Computed values

## ZnAl2P2I2 (space group R3m)
DFT (r2SCAN) results
density of states within about 0.4 eV of the Fermi level: 0.324 states/eV per atom

## ScCrFeCoO6 (space group R3), +0.75% shear strain between [1-100] and [0001]
hybrid DFT (HSE06) results
net magnetic moment: 0.80 μB per atom

## Pt
DFT (PBE) results
bulk modulus: 246 GPa
lab value: bulk modulus 278.3 GPa (fcc)

## Ga2AlAs3 (space group P3m1), -2.4% biaxial strain in the (10-10) plane, other dimensions held
hybrid DFT (HSE06) results
computed smallest direct gap: 1.602 eV

## W2Mo (space group Fmmm), +3% uniaxial strain along [100]
EAM (force field) results
energy relative to the unstrained cell: 16.30 meV/atom
uniaxial stress, positive in tension: 10.66 GPa

## CdMnTe2 (space group P-3m1), -2% uniaxial strain along [0001]
DFT (LDA) results
volume: 23.9 Å³ per atom

## 6H-SiC (space group P63mc), +2.4% biaxial strain in the (11-20) plane
EDIP (force field) results
volume: 10.7 Å³ per atom
lab value: unstrained SiC (6-layer polytype, P63mc): volume 10.36 Å³/atom (diffraction)

## Hg2O (space group Pn-3m)
DFT (r2SCAN) results
remark: doubtful
density of states within about 0.2 eV of the Fermi level: 0.248 states/eV per atom

## Cu2As (space group P4/nmm)
DFT (LDA) results
remark: doubtful: it includes the strain energy of another functional's geometry
formation energy: 0.01 eV per atom

## ordered In0.5Sc0.25Al0.25N (space group Pm), +3% biaxial strain in the (100) plane, other dimensions held
PET-OMAD-S (machine-learned potential) results
energy relative to the unstrained cell: 25.35 meV/atom
mean in-plane stress, positive in tension: 9.161 GPa

## CuBiO3 (space group R-3c), at 6 GPa
DFT (r2SCAN) results
remark: doubtful
density of states within about 0.2 eV of the Fermi level: 0.263 states/eV per atom

## rhombohedral BiFeO3
PBE+U results
largest spin moment on one atom: 4.058 μB
lab value: ordered moment 3.75 μB (R3c, for Fe)